First-principles data

crystal, space group, case, functional, remark, result, experimental value
Ga2S2Te, "I41md, no. 109", -, r²SCAN, -, lattice constant a 7.139 Å; lattice constant c 10.23 Å, -
BaSrCa4O6, C2/m, -, HSE06, -, calculated band gap 4.44 eV, -
(001) TiCoAl surface, "Cmcm, no. 63", thickness t = 4.0 Å, mBEEF, -, work function 4.20 eV, -
SnSTe, I41md, -, PBEsol, -, lattice constant a 7.590 Å; lattice constant c 11.15 Å, -
(11-20) MgSnF6 surface, "R-3, no. 148", thickness t = 10.6 Å, HSE12, -, electron affinity 3.79 eV, -
Ca3Au2Zn9, "C2/m, no. 12", "neutral Vac(Zn) (9-fold site), 28-atom host supercell", r²SCAN+SOC, -, density of states within about 0.4 eV of the Fermi level 0.392 states/eV per atom, -
(10-11) In2Te3 surface, "R-3c, no. 167", thickness t = 9.2 Å, PET-MAD-S 1.6 (machine-learned potential), -, surface energy -0.02 J/m2, -
SmCoGe, "Pnma, no. 62", -, PBEsol, -, density of states within about 0.4 eV of the Fermi level 2.810 states/eV per atom; spin polarisation near the Fermi level 76.77 %; largest spin moment on one atom 5.444 μB, -
Ta2NbVO10, "Amm2, no. 38", "Ti(Ta) (site 1 of 2), 1 of 4 replaced", r²SCAN, -, net spin moment of the cell 1 μB; largest spin moment on one atom 0.127 μB, -
Fe5Si3, "P63/mcm, no. 193", "Pd(Si), doped with 8.33% palladium", r²SCAN, -, density of states within about 0.4 eV of the Fermi level 0.650 states/eV per atom; spin polarisation near the Fermi level -56.78 %; net spin moment of the cell 39.65 μB; largest spin moment on one atom 2.705 μB, -
MgAl2O4 spinel, -, -, SevenNet-l3i5 (machine-learned potential), -, shear modulus (Hill average) 94.60 GPa; Young's modulus (Hill average) 241.9 GPa; elastic constant C11 256.4 GPa; elastic constant C12 145.2 GPa; elastic constant C44 135.1 GPa; Poisson's ratio (Hill average) 0.279, "shear modulus = 110 GPa (spinel, 298 K), Young's modulus = 250 GPa (ceramic), C11 = 281.3 GPa (293 K, resonant sphere technique), C12 = 155.4 GPa (spinel, single crystal, 298 K, adiabatic, synthetic crystal, ultrasonic pulse-echo-overlap), C44 = 158.6 GPa (spinel, single crystal), Poisson's ratio = 0.26 (spinel, polycrystal, 293 K)"
(11-20) Cr4ZnC2P surface, "P-6m2, no. 187", thickness t = 5.7 Å, MACE-MPA-0 (machine-learned potential), -, surface energy 2.04 J/m2, -
V3Ru, "Fm-3m, no. 225", -, HSE06, doubtful: it includes the strain energy of another functional's geometry, formation energy -0.39 eV/atom, -
WSiGe, "Amm2, no. 38", -, TASK, -, density of states within about 0.4 eV of the Fermi level 0.304 states/eV per atom, -
(101) Zr2BiO2 surface, "I4/mmm, no. 139", thickness t = 10.6 Å, PBEsol, -, density of states within about 0.2 eV of the Fermi level 0.382 states/eV per atom, -
Hg6As3PCl4, "P1, no. 1", -, r²SCAN+D3(BJ), -, volume 28.2 Å³/atom, -